Computed values

[DFT (PBEsol)] Ca2Cu2CoO2S2 in I4/mmm (remark: doubtful): largest atomic spin magnetic moment = 1.486 μ_B
[HSE06 hybrid DFT] HoAsO4 in I41/amd, (110) surface, 7.5 Å film: largest atomic spin magnetic moment = 3.959 μ_B
[r2SCAN meta-GGA] Eu2OI2 in Ibam, #72: largest atomic spin magnetic moment = 6.569 μ_B
[BEEF-vdW] Ca2MnSnSe4 in P2/m, #10: largest atomic spin magnetic moment = 4.402 μ_B
[r2SCAN meta-GGA] cerium niobate(010) slab in C2/c, #15, 5.6 Å film: largest atomic spin magnetic moment = 0.949 μ_B
[r2SCAN meta-GGA] BaCoTaO5 in C2/c, #15: largest atomic spin magnetic moment = 2.883 μ_B
[HSE06 hybrid DFT] Rb2NaMnH6 in P-3m1, (11-20) surface, 8.9 Å film (remark: doubtful: two programs disagree under PBEsol): largest atomic spin magnetic moment = 1.774 μ_B
[vdW-DF-cx] Sr6TiO8 in Fm-3m, K substituting for Sr, 1 in 12: largest atomic spin magnetic moment = 0.152 μ_B
[DFT (PBEsol)] SrCoGe2(11-20) slab in R-3m, #166, 8.0 Å film (remark: doubtful): largest atomic spin magnetic moment = 0.000 μ_B, spin polarization around the Fermi energy = -1.51 %
[rVV10+U] UV2O6 in P-31m, #162: largest atomic spin magnetic moment = 1.137 μ_B
[r2SCAN meta-GGA] FrK2CrO4 in I-42m: largest atomic spin magnetic moment = 0.810 μ_B
[rVV10] Pt6Pd6S23Cl in Cm: largest atomic spin magnetic moment = 0.154 μ_B
[DFT (PBEsol)] manganese gallate in I-4, #82: largest atomic spin magnetic moment = 4.090 μ_B [observed: MnGa2O4 (cubic, Fd-3m): ordered moment 3.6 μB (for Mn, 4.2 K)]
[N12] MnBiS2Cl in Pnma, #62 (remark: not the ground state): largest atomic spin magnetic moment = 4.317 μ_B
[DFT (PBEsol)] copper(II) hexafluorozirconate(001) slab in C2/m, #12, 12.4 Å film: largest atomic spin magnetic moment = 0.783 μ_B
[DFT (PBEsol)] Zn3Mo2O9 in P2_1/m, #11, Ir_{Zn} (site 2 of 3), 1 in 6 (remark: doubtful: two programs disagree under PBEsol): largest atomic spin magnetic moment = 0.686 μ_B
[HSE06 hybrid DFT] BaSrRu2O6 in Imm2, #44: largest atomic spin magnetic moment = 1.431 μ_B
[mBEEF] AgTl2CrCl6 in C2/m, #12: largest atomic spin magnetic moment = 2.993 μ_B
[r2SCAN meta-GGA] Rb2TiF5 in Immm, #71: largest atomic spin magnetic moment = 0.781 μ_B
[r2SCAN meta-GGA] InCdTiCl6(11-20) slab in P312, #149, 6.6 Å film: largest atomic spin magnetic moment = 0.820 μ_B
[r2SCAN meta-GGA] Bi2InFeO6 in R3, #146: largest atomic spin magnetic moment = 4.087 μ_B
[r2SCAN meta-GGA] Mg5VO6 in C2/m, #12: largest atomic spin magnetic moment = 2.374 μ_B
[r2SCAN meta-GGA] Ba2La2CoTe2O12 in R-3, #148: largest atomic spin magnetic moment = 2.634 μ_B [observed: ordered moment 0.63 μB (for Co, 1.6 K, powder neutron diffraction)]
[DFT-LDA] SrV3O8(110) slab in C2/m, #12, 14.0 Å film: largest atomic spin magnetic moment = 0.909 μ_B
[HSE06 hybrid DFT] copper(II) tantalate(001) slab in P-1, #2, 17.8 Å film (remark: not the ground state): largest atomic spin magnetic moment = 0.781 μ_B
[HSE06 hybrid DFT] SrCuCo2F8(010) slab in Cmmm, #65, 3.6 Å film: largest atomic spin magnetic moment = 2.735 μ_B
[WC] FeAlO4 in I4_1md, #109 (remark: not the ground state): largest atomic spin magnetic moment = 2.090 μ_B
[r2SCAN meta-GGA] CrRuFeGe in R3m, #160 (remark: doubtful): largest atomic spin magnetic moment = 2.223 μ_B
[DFT (PBEsol)] Sr2CuF6 in Cmce, #64: largest atomic spin magnetic moment = 0.707 μ_B
[PBEsol+SOC] B2 ScCo: largest atomic spin magnetic moment = 0.262 μ_B, maximum absolute m_orb over all atomic sites = 0.011 μ_B
[BLYP] BaIrSbO6 in P312, #149: largest atomic spin magnetic moment = 1.043 μ_B
[HSE06 hybrid DFT] CoPt2Ni3(10-10) slab in P-3m1, #164, 9.1 Å film (remark: doubtful: the run may have ended in a false, metastable or unconverged electronic or spin state): largest atomic spin magnetic moment = 2.397 μ_B